## ZrVP (space group #62), (100) facet, 9.8-Å-thick slab
DFT (PBEsol) results
mean NN distance: 2.482 Å
film thickness (nucleus to nucleus): 9.511 Å
shortest interatomic contact: 2.378 Å

## 3C-silicon carbide
WC results
volume per atom: 10.5 Å³/atom
experiment: volume 10.35 Å³/atom (diffraction)

## zinc-blende SnSi
DFT (PBE) results
arithmetic mean of the Voigt and Reuss shear moduli: 37.38 GPa
Young's modulus E in the Hill approximation: 91.57 GPa
ΔE_mix vs. Fd-3m Si and Fd-3m Sn: 150.5 meV/atom
Poisson's ratio (Voigt–Reuss–Hill average): 0.225
speed of sound (longitudinal, polycrystalline): 4.913 km/s
polycrystalline transverse sound velocity: 2.928 km/s

## Ga5AlP2As4 (space group Pm)
PBE+D3 results
theoretical largest eigenvalue gap in the neighborhood of the Fermi level: 1.073 eV
theoretical gap between the highest occupied and lowest unoccupied levels: 1.073 eV